{"formula": "GeSi2O6", "sg": "C2", "case": "-2.4% uniaxial strain along [001]", "xc": "HSE06@PBE", "computed band gap Eg [eV]": 6.5}
{"formula": "Mn3Ni3Sn2", "sg": "Amm2", "case": "+1.2% biaxial strain in the (001) plane", "xc": "DFT-PBEsol", "first-shell Ni bond distance (max.) [Å]": 2.871, "strain perpendicular to the (001) plane [%]": -1.106}
{"formula": "Ba2CoWO6", "sg": "Fm-3m", "case": "+1.5% biaxial strain in the (001) plane, other dimensions held", "experiment": "unstrained Ba2CoWO6 (cubic double perovskite, rock-salt ordered, Fm-3m): ordered moment = 2 μB (powder, for Co, 2 K, neutron diffraction)", "xc": "DFT-PBEsol", "D(E) averaged from about 0.2 eV below to about 0.2 eV above EF [states/eV per atom]": 0.476, "spin polarisation near the Fermi level [%]": -99.99, "maximum atom-resolved spin moment [μ_B]": 2.590, "strain-induced change in total energy [meV atom⁻¹]": 4.965, "average in-plane stress (tensile positive) [GPa]": 4.298}
{"formula": "La3FeAl2O9", "sg": "P4/mmm", "case": "+2.4% biaxial strain in the (001) plane, other dimensions held", "xc": "DFT-PBEsol", "net spin moment [Bohr magnetons per atom]": 0.2}
{"formula": "Sc2InAlO6", "sg": "R3", "xc": "DFT-r2SCAN", "a [Å]": 5.257, "c-axis length [Å]": 13.87, "ρ_calc [g/cm^3]": 4.918, "nearest-neighbor distance averaged over all atoms [Å]": 1.982}
{"formula": "SrLaAlO4", "sg": "I4mm", "xc": "DFT-HSE06", "computed smallest valence-to-conduction band gap at the same k-point [eV]": 4.836}
{"formula": "Hf2SeTe3", "sg": "P3m1", "case": "on the lattice of W2SeTe3", "xc": "PBE+D3(BJ)", "computed band gap Eg [eV]": 0.0}
{"formula": "MgIn2O4", "sg": "I4/mmm", "xc": "DFT-PBEsol", "D(E) averaged from about 0.2 eV below to about 0.2 eV above EF [states/eV per atom]": 0.138}
{"formula": "Hf2ZrSnO8", "sg": "Cmmm", "case": "at 1.5 GPa", "xc": "DFT-PBE", "CBM effective mass [m_e]": 0.60}
{"formula": "CsLuMn2O6", "sg": "P-6m2", "xc": "MACE-MPA-0 (machine-learned potential)", "remark": "without LO-TO splitting", "highest Γ-point phonon frequency [cm^-1]": 701}
{"formula": "HfSnS4", "sg": "Cmmm", "xc": "DFT-PBEsol", "a [Å]": 8.452, "b-axis lattice constant [Å]": 8.590, "c-axis length [Å]": 3.718, "ρ_calc [g/cm^3]": 5.235, "nearest-neighbor distance averaged over all atoms [Å]": 2.498, "min. S–1NN distance [Å]": 2.490}
{"formula": "cubic CdSe", "sg": "F-43m", "case": "+2.25% shear strain between [001] and [110]", "xc": "DFT-r2SCAN", "strain-induced change in total energy [meV atom⁻¹]": 1.034, "shear stress [GPa]": 0.512}
{"formula": "RuNiSi4", "sg": "P4/mmm", "xc": "DFT-PBEsol", "computed band gap Eg [eV]": 0.0}
{"formula": "KLaTi2O6", "sg": "Pmm2", "xc": "SevenNet-0 (machine-learned potential)", "softest optical mode frequency at q = 0 (negative if unstable) [cm^-1]": 70.28}
{"formula": "MnNi3N", "sg": "P4/mmm", "xc": "DFT (LDA)", "remark": "doubtful: it includes the strain energy of another functional's geometry", "formation energy from the elements [eV atom⁻¹]": -0.2}
{"formula": "ScTaO4", "sg": "Cmmm", "case": "-2% biaxial strain in the (100) plane", "xc": "DFT-HSE06", "computed smallest valence-to-conduction band gap at the same k-point [eV]": 4.093}
{"formula": "Hg3S2Se", "sg": "C2", "xc": "PET-OMAD-S+D3(BJ) (machine-learned potential)", "softest optical mode frequency at q = 0 (negative if unstable) [cm^-1]": 23.35}
{"formula": "Mo2SeS3", "case": "2D slab", "xc": "HSE06@PBE", "CBM depth below vacuum [eV]": 3.8}
{"formula": "Sr2Ir2O5", "sg": "P4/mmm", "xc": "DFT-PBE", "remark": "doubtful: it includes the strain energy of another functional's geometry", "formation energy from the elements [eV atom⁻¹]": -1.5}
{"formula": "ZrSnS3Se", "sg": "P3m1", "case": "+0.75% biaxial strain in the (0001) plane", "xc": "r²SCAN+D3(BJ)", "atomic volume [Å^3/atom]": 24}
{"formula": "Hf3Si3N8", "sg": "C2", "xc": "DFT-PBEsol", "atomic volume [Å^3/atom]": 12}
{"formula": "GaInO3", "sg": "Cm", "xc": "DFT-PBEsol", "remark": "doubtful: the result may have an error that comes from the set-up or the analysis", "average distance from the In site to its first coordination shell [Å]": 2.137}
{"formula": "Pb3Sn2O7", "sg": "Cmcm", "xc": "DFT-PBEsol", "remark": "doubtful", "directional harmonic mean hole mass ⟨1/mh*⟩⁻¹ [m_e]": 2.219}
{"formula": "PbGeS2", "sg": "Pmc2_1", "xc": "r²SCAN+rVV10", "CBM effective mass [m_e]": 0.34}
{"formula": "Cd3HgSTe3", "sg": "Pm", "xc": "PET-OMAD-S (machine-learned potential)", "bulk elastic modulus [GPa]": 43}
{"formula": "Hg3SiTe", "sg": "Pmmm", "xc": "revTPSS", "remark": "doubtful", "D(E) averaged from about 0.2 eV below to about 0.2 eV above EF [states/eV per atom]": 0.279}
{"formula": "LaBi2O4Cl", "sg": "P4/mmm", "case": "on the lattice of YBi2O4Cl", "experiment": "unstrained LaBi2O4Cl (P21/c): band gap = 2.79 eV (powder, optical absorption edge)", "xc": "DFT-HSE06", "computed smallest valence-to-conduction band gap at the same k-point [eV]": 2.693}
{"formula": "Sr2ScAsO6", "sg": "P4/mmm", "xc": "DFT-PBEsol", "atomic volume [Å^3/atom]": 12}
{"formula": "ScHfMo2Ga2", "sg": "Amm2", "xc": "DFT-PBEsol", "remark": "doubtful: the average over energy may be far from the value at the Fermi level itself, and can even change the other way", "D(E) averaged from about 0.4 eV below to about 0.4 eV above EF [states/eV per atom]": 0.718}
{"formula": "Mo4CoPtNi2", "sg": "P4/mmm", "case": "on the lattice of Fe4CoPtNi2", "xc": "DFT-PBE", "computed band gap Eg [eV]": 0.0}
{"formula": "SrTi2SnO6", "sg": "P4/mmm", "xc": "DFT-r2SCAN", "remark": "doubtful", "CBM effective mass [m_e]": 0.65}
{"formula": "Ba2HfPbO6", "sg": "P4/mmm", "xc": "SevenNet-0 (machine-learned potential)", "bulk elastic modulus [GPa]": 122}